Computed values

## La2CuNiO4 (I4/mmm, tetragonal)
PBE results
average volume per atom: 13.4 A^3/atom

## KCN (potassium cyanide) (Cc, monoclinic)
HSE06 results
calculated VBM–CBM gap: 6.80 eV

## low-temperature orthorhombic NaCN (Pmmn)
PBE results
calculated density: 1.63 g/cc
energy relative to competing phases: 193 meV/atom
cohesive energy per atom: 4.92 eV/atom
experiment: NaCN (Fm-3m): density = 1.546 g/cm³

## Na3SbS4 (I-42m)
r2SCAN results
average volume per atom: 28.7 A^3/atom
experiment: Na3SbS4 (P-421c): volume = 23.39 Å³/atom (diffraction)